[r²SCAN] Cu1 F8 Mg2 (C2/m, monoclinic): max. atomic spin moment ms = 0.585 μ_B
[r²SCAN] O5 Os2 P1 (I4_1/amd, tetragonal), -2% uniaxial strain along [001]: cell volume per atom = 11.6 Å³ per atom
[HSE] Al1 V2 (I4/mmm, tetragonal), on the lattice of Nb2Al: N(E) within ~0.2 eV of EF = 0.647 states/eV per atom, Fermi velocity averaged over the Fermi surface = 3.892 10⁵ m/s, Hill shear modulus = 52.16 GPa, Hill Young's modulus EH = 117.0 GPa, C11 = 91.48 GPa, C12 = 23.39 GPa
[r2SCAN+D3(BJ)] As1 Se1 (P2_1/c, monoclinic), +1% uniaxial strain along [010]: cell volume per atom = 26.9 Å³ per atom [experimental value: unstrained As1 Se1 (P21/c): volume = 26.63 Å³/atom (diffraction)]
[r2SCAN+rVV10] Al1 La2 O6 Sc1 (C2/m, monoclinic): electron effective mass m* = 0.88 m_e
[r²SCAN] Ag1 I4 Ni1 (C2, monoclinic), +1.5% shear strain between [010] and [100] (remark: doubtful: the gap is so narrow that the bands may be crossed or inverted): calculated bandgap = 0.14 eV
[DFT-LDA] Fe1 In3 Ir4 (P4/mmm, tetragonal), +2.4% biaxial strain in the (001) plane: calculated bandgap = 0.00 eV
[r²SCAN] Ag1 Hg1 K1 S2 (C2/m, monoclinic), +3% biaxial strain in the (010) plane (remark: doubtful): directionally averaged hole effective mass (harmonic mean) = 0.356 m_e
[PET-MAD-S 1.6 (machine-learned potential)] Au6Cd (R-3), at 5 GPa: cell volume per atom = 17.4 Å³ per atom
[HSE12s] Li2MnSnSe4 (I-4), +3% biaxial strain in the (110) plane: calculated bandgap = 2.43 eV [experimental value: unstrained Li2MnSnSe4 (orthorhombic): band gap = 2.03 eV]
[r2SCAN+rVV10] Al2 B3 N3 Sb2 (R3m, rhombohedral): cell volume per atom = 12.7 Å³ per atom
[AK13] ZnSc3AsTe4 (P1) (remark: doubtful): directionally averaged hole effective mass (harmonic mean) = 3.756 m_e